First-principles data

RbVBr3 (#194), +0.75% uniaxial strain parallel to [1-100]
functional: r²SCAN
lattice constant a: 7.492 Å
lattice constant c: 6.446 Å
mass per unit volume: 4.006 g/cm3
average nearest-neighbor distance: 2.860 Å
minimum first-shell coordination distance d_min of V: 2.644 Å
longest V bond length in the first coordination shell: 2.647 Å
lab value: unstrained RbVBr3 (P63/mmc): a = 7.408, c = 6.28 Å (diffraction)

Nb4ZnC2As (P-6m2), +1.5% biaxial strain in the (0001) plane
functional: r²SCAN
lattice constant a: 3.300 Å
lattice constant c: 12.47 Å
mass per unit volume: 7.569 g/cm3
average nearest-neighbor distance: 2.346 Å
minimum first-shell coordination distance d_min of Nb: 2.193 Å
longest Nb bond length in the first coordination shell: 2.254 Å

SmNiRuGe2 (#119)
functional: GGA-PBEsol
lattice constant a: 4.019 Å
lattice constant c: 10.53 Å
mass per unit volume: 8.888 g/cm3
average nearest-neighbor distance: 2.543 Å
minimum first-shell coordination distance d_min of Sm: 3.139 Å
longest Sm bond length in the first coordination shell: 3.312 Å

FeSn (C2/m), spins ferromagnetic
functional: GGA-PBEsol
lattice constant a: 12.80 Å
length of lattice vector b: 4.145 Å
lattice constant c: 5.151 Å
mass per unit volume: 8.745 g/cm3
average nearest-neighbor distance: 2.552 Å
lattice angle β of the conventional cell: 103.9 degrees